Computed values

[SCAN] OsHCl6 in C2/m, at 2 GPa: computed band gap = 0.75 eV
[DFT-HSE06] SnGeSi in P3̄m1, no. 164, under biaxial strain of +3% in the (0001) plane: computed band gap = 0.00 eV
[HISS] MgNb₂Ir₃ in P4/mmm, no. 123: computed band gap = 0.00 eV
[HSE06+D3(BJ)] Hf₂SnS₂Se₄ in P3m1, no. 156: computed band gap = 0.94 eV
[DFT-HSE06] monoclinic Cu₂SiS₃, uniaxial [001] strain of +3.6%: computed band gap = 2.21 eV [experiment: unstrained Cu2SiS3 (Cc): band gap 2.56 eV (powder)]
[DFT-HSE06] ZnSiF6 in Fm-3m: computed band gap = 8.26 eV
[rVV10] SnH₄ in C2/c, no. 15, at 1 gigapascals: computed band gap = 3.99 eV
[DFT-r2SCAN] In4AlN5 in Imm2, +2.4% uniaxial strain along [010], other dimensions held: computed band gap = 0.26 eV
[HISS] Na₂CuAsSe₄ in I4̄2m, no. 121, lattice fixed to that of Na₂CuAsS₄: computed band gap = 1.80 eV
[vdW-DF3-opt1] LaAu₅ in P6/mmm, no. 191: computed band gap = 0.00 eV
[DFT-PBEsol] CuInAl₃GaO₈ in R3m, no. 160, under biaxial strain of -1.5% in the (0001) plane (remark: doubtful: the gap is so narrow that the bands may be crossed or inverted): computed band gap = 0.08 eV
[DFT-HSE06] Zr₂InC MAX phase in P6₃/mmc, no. 194: computed band gap = 0.00 eV
[DD-PBE0] SrBeSbH in P3m1, no. 156, +3% uniaxial deformation along [0001], cell otherwise fixed: computed band gap = 1.95 eV
[HSE06@PBE] RbAsH₂ in Cm, no. 8, lattice fixed to that of CsAsH₂: computed band gap = 2.12 eV
[DFT-HSE06] Cs2AgAs in Cmcm, +1.5% biaxial strain in the (001) plane: computed band gap = 1.68 eV
[r2SCAN0] ordered SrGaAlTe₀.₅S₃.₅ in Cm, no. 8, uniaxial [100] strain of -1.2%: computed band gap = 4.67 eV